- LaHfNbO6 in P312: DFT (PBE) volume 14.6 Å³/atom
- F6 Pb1 Si1 in P312, No. 149: DFT (PBE) energy of formation -2.88 eV/atom
- triclinic K2Mo4O13: r2SCAN meta-GGA volume 15.0 Å³/atom; vs expt.: volume = 14.75 Å³/atom (diffraction)
- Cl2 Gd2 H1 N1 in Pccm, No. 49: DFT (PBE) volume 18.1 Å³/atom
- K1 Te2 Ti1 in P-6m2, No. 187: r2SCAN meta-GGA (remark: the magnetic order is undecided) net moment 0.00 μB/atom
- B2 Ca1 Se4 in Cccm, No. 66: r2SCAN+rVV10 energy of formation -0.78 eV/atom
- beta-LiAlO2: the RPA on formation and cohesion (on PBEsol's orbitals) formation energy by the RPA -2.98 eV per atom, cohesive energy by the RPA 5.35 eV per atom; vs expt.: LiAlO2 (P41212): formation enthalpy = -1190 kJ/mol (298 K, Kubaschewski's thermochemical tables)
- MnBr2 in P-3m1: r2SCAN meta-GGA largest atomic moment 4.51 μB, magnetisation 0.00 T, lead of parallel spins over the best other order -3 meV per magnetic atom; vs expt.: ordered moment = 5 μB (trigonal, for Mn, 1.35 K)
- Mn2O(PO4) in C2/c: r2SCAN meta-GGA largest atomic moment 4.13 μB, magnetisation 0.00 T, lead of parallel spins over the best other order -56 meV per magnetic atom
- Ba1 Na2 Sn1 Te4 in I-42m, No. 121: r2SCAN meta-GGA net moment 0.00 μB/atom
- Ag1 Cl4 Cs3 in P-4m2, No. 115: r2SCAN+rVV10 computed least direct gap 2.67 eV
- Br4 Pt1 Tl2 in P4/mmm, No. 123: r2SCAN meta-GGA energy of formation -0.72 eV/atom
- B1 Pa1 in Cmcm, No. 63: r2SCAN meta-GGA net moment 0.00 μB/atom
- Ag1 Fe1 O2 in I-4m2, No. 119: r2SCAN+U density 5.08 g/cm³; vs expt.: Ag1 Fe1 O2 (delafossite, R-3m): density = 6.39 g/cm³ (single crystal, Berman balance in toluene)
- Mn1 Mo1 N2 in R3m, No. 160, double counting: following, kelvin: 600: PBEsol+DMFT at 600 K, paramagnetic paramagnet's gap by DMFT 1.0 eV, paramagnet's largest lasting local moment along one axis by DMFT 4.6 μB, largest instantaneous local moment along one axis by DMFT 4.64 μB
- Li2MgPb in Fm-3m: r2SCAN+rVV10 shear modulus 22 GPa, Young's modulus 54.3 GPa